crystal & symmetry & system & lab value & functional & atomic volume [A^3/atom] \\
\hline
ordered GaAs0.4Sb0.6 & I-4m2 & uniaxial strain ∥ [110]: +0.8% & - & PBEsol & 26.2 \\
NiCu4 & P42/m & P = 4 GPa & - & MACE-MPA-0 (machine-learned potential) & 11.5 \\
Al7P2As3Sb2 & Cm & - & - & r2SCAN & 23.9 \\
Cu2HfSSe2 & C2/m & uniaxial strain ∥ [010]: -2.4% & - & HSE06 & 20.1 \\
Rh5Ge & C2/m & - & - & PBEsol & 13.7 \\
V2MoO8 & Cmm2 & - & volume 13.18 Å³/atom (diffraction) & PET-OMAD-S (machine-learned potential) & 13.0 \\
Ti3GaN & Cmcm & - & - & HSE12s & 13.3 \\
ordered Si0.5Sn0.5 & F-43m & - & - & r2SCAN & 27.2 \\